1. trigonal InScAl6N8 (indium scandium aluminum nitride) in P3m1, No. 156: vdW-DF3-opt2 conduction-band effective mass 0.47 m₀
2. β-tellurium(VI) oxide, (11-20) biaxial strain, ε = -4.5%: r²SCAN+D3(BJ) cell volume per atom 10.6 Å³/atom; vs experimental value: unstrained TeO3 (R-3c): volume 11.35 Å³/atom (diffraction)
3. orthorhombic K2V2Br5Cl in Amm2, No. 38: BLYP+U (remark: not the ground state) largest local magnetic moment (spin contribution) 2.709 Bohr magnetons
4. K2OsO2Br2Cl2 in Fmmm: MACE-MPA-0+D3(BJ) (machine-learned potential) maximum zone-centre phonon frequency ω_max of the modelled cell 901.1 cm-1